DFT results

ZrSiO4 [I-4m2]
functional: DFT (PBE)
volume per atom: 12 Å3/atom
experiment: ZrSiO4 (I41/amd): volume = 10.95 Å³/atom (diffraction)

hafnium titanium nitride HfTiN [Cmmm, #65], (100) slab, 3.5 Å film
functional: DFT (PBE)
workfunction: 3.2 eV

gallium aluminum nitride Ga3AlN4 [Cm, #8], (010) slab, 6.4 Å film
functional: DFT (r2SCAN)
remark: doubtful: it includes the strain energy of another functional's geometry
specific surface energy: 2.1 J/m^2

Mo2SSe3 [P3m1, #156], neutral S vacancy (V_S), 24-atom cell
functional: DFT (PBE)
theoretical energy separation between the highest filled and lowest empty states: 0.069 eV